PET-MAD-S 1.6 (machine-learned potential) run on AuGaPAs (space group R3m) finished: elastic stiffness coefficient c44 = 21.87 GPa, ν_VRH = 0.347, polycrystalline longitudinal elastic wave velocity v_l = 3.977 km/s, polycrystalline shear wave velocity = 1.927 km/s, Debye temperature from elastic constants = 230.1 K
PET-OMat-S (machine-learned potential) run on Fe₂Co₇Mn (space group P3m1) finished: elastic stiffness coefficient c44 = 70.90 GPa, ν_VRH = 0.117, polycrystalline longitudinal elastic wave velocity v_l = 4.565 km/s, polycrystalline shear wave velocity = 3.006 km/s, Debye temperature from elastic constants = 444.3 K
DFT (PBEsol) run on Li₂PtCd (space group F4̄3m) finished: elastic stiffness coefficient c44 = 40.73 GPa, ν_VRH = 0.403
PET-OMAD-S (machine-learned potential) run on Hf₂Si₂PI (space group P4mm) finished: elastic stiffness coefficient c44 = 31.86 GPa
SevenNet-l3i5+D3(BJ) (machine-learned potential) run on InBNP (space group R3m) finished: elastic stiffness coefficient c44 = 18.41 GPa
DFT-LDA run on HgCdSeTe (space group P3m1) finished: elastic stiffness coefficient c44 = 11.10 GPa, ν_VRH = 0.391, polycrystalline longitudinal elastic wave velocity v_l = 3.258 km/s, polycrystalline shear wave velocity = 1.380 km/s, Debye temperature from elastic constants = 149.6 K
MACE-MPA-0 (machine-learned potential) run on YBiO4 (space group I41/amd) finished: elastic stiffness coefficient c44 = 34.40 GPa, ν_VRH = 0.362, polycrystalline longitudinal elastic wave velocity v_l = 4.718 km/s, polycrystalline shear wave velocity = 2.191 km/s, Debye temperature from elastic constants = 290.2 K
SevenNet-l3i5 (machine-learned potential) run on Ru₂P (space group P6̄2m) finished: elastic stiffness coefficient c44 = 53.99 GPa, ν_VRH = 0.445
PET-OMat-S (machine-learned potential) run on AlCo₆P₄ (space group P6̄m2) finished: elastic stiffness coefficient c44 = 65.33 GPa, ν_VRH = 0.331, polycrystalline longitudinal elastic wave velocity v_l = 6.766 km/s, polycrystalline shear wave velocity = 3.398 km/s, Debye temperature from elastic constants = 506.7 K
PET-OMat-S (machine-learned potential) run on NbSiC₂ (space group P3m1) finished: elastic stiffness coefficient c44 = 21.09 GPa
GFN1-xTB (tight binding) run on Al₂PAs (space group R3m) finished: elastic stiffness coefficient c44 = 29.35 GPa, ν_VRH = 0.290, Vickers hardness H_V from an empirical formula = 5.069 GPa, polycrystalline longitudinal elastic wave velocity v_l = 6.055 km/s, polycrystalline shear wave velocity = 3.294 km/s, Debye temperature from elastic constants = 393.7 K
DFT (PBEsol) run on HfPtSi (space group F4̄3m) finished: elastic stiffness coefficient c44 = 86.68 GPa, ν_VRH = 0.322, polycrystalline longitudinal elastic wave velocity v_l = 4.738 km/s, polycrystalline shear wave velocity = 2.426 km/s, Debye temperature from elastic constants = 306.9 K
EAM (force field) run on CoAgCu6 (space group P4/mmm) finished: elastic stiffness coefficient c44 = 46.67 GPa, ν_VRH = 0.384, polycrystalline longitudinal elastic wave velocity v_l = 4.137 km/s, polycrystalline shear wave velocity = 1.797 km/s, Debye temperature from elastic constants = 259.5 K
PET-MAD-S 1.6 (machine-learned potential) run on Ta3NbC4 (space group I4/mmm) finished: elastic stiffness coefficient c44 = 88.16 GPa, ν_VRH = 0.267, polycrystalline longitudinal elastic wave velocity v_l = 5.858 km/s, polycrystalline shear wave velocity = 3.301 km/s, Debye temperature from elastic constants = 489.5 K
GFN1-xTB (tight binding) run on AlGaP₂ (space group P4̄m2) finished: elastic stiffness coefficient c44 = 41.48 GPa, ν_VRH = 0.294, Vickers hardness H_V from an empirical formula = 5.033 GPa, polycrystalline longitudinal elastic wave velocity v_l = 6.170 km/s, polycrystalline shear wave velocity = 3.334 km/s, Debye temperature from elastic constants = 395.6 K
SevenNet-0 (machine-learned potential) run on Sr₂TiN₂Br₂ (space group I4/mmm) (remark: doubtful: it relaxed to a cell whose proportions differ from the given one's by over 8%) finished: elastic stiffness coefficient c44 = 13.96 GPa, ν_VRH = 0.202, polycrystalline longitudinal elastic wave velocity v_l = 3.478 km/s, polycrystalline shear wave velocity = 2.126 km/s, Debye temperature from elastic constants = 253.4 K
MACE-MPA-0 (machine-learned potential) run on MgAl₂ZrO₆ (space group P4/mmm) finished: elastic stiffness coefficient c44 = 113.5 GPa
PET-MAD-S 1.6+D3(BJ) (machine-learned potential) run on HfZrTi₂S₈ (space group P3m1) finished: elastic stiffness coefficient c44 = 11.26 GPa, ν_VRH = 0.232
DFT (PBEsol) run on trigonal Te finished: elastic stiffness coefficient c44 = 45.76 GPa, ν_VRH = 0.234, polycrystalline longitudinal elastic wave velocity v_l = 3.195 km/s, polycrystalline shear wave velocity = 1.882 km/s, Debye temperature from elastic constants = 195.5 K; vs experimental value: C44 31.2 GPa (trigonal, single crystal), Poisson's ratio 0.33 (hexagonal), longitudinal speed of sound 2610 m/s, or 2.61 km/s, transverse speed of sound 1.41 km/s (polycrystal, 98% dense, ultrasonic pulse-echo), Debye temperature 152 K (calorimetric)
PET-OMat-S (machine-learned potential) run on HgZnSe₂ (space group P3m1) finished: elastic stiffness coefficient c44 = 17.46 GPa
PET-OMAD-S (machine-learned potential) run on Zn6Se5Te (space group R3) finished: elastic stiffness coefficient c44 = 22.21 GPa
PET-OMat-S (machine-learned potential) run on FeCo₂Ni (space group P6̄m2) finished: elastic stiffness coefficient c44 = 69.47 GPa, ν_VRH = 0.273, polycrystalline longitudinal elastic wave velocity v_l = 5.353 km/s, polycrystalline shear wave velocity = 2.991 km/s, Debye temperature from elastic constants = 448.8 K
PET-OMAD-S (machine-learned potential) run on Pb2MgS2Se (space group P3m1) finished: elastic stiffness coefficient c44 = 43.13 GPa
DFT (PBE) run on Pb2GeSe3 (space group P-3m1) finished: elastic stiffness coefficient c44 = 46.46 GPa, ν_VRH = 0.234, polycrystalline longitudinal elastic wave velocity v_l = 3.590 km/s, polycrystalline shear wave velocity = 2.114 km/s, Debye temperature from elastic constants = 230.5 K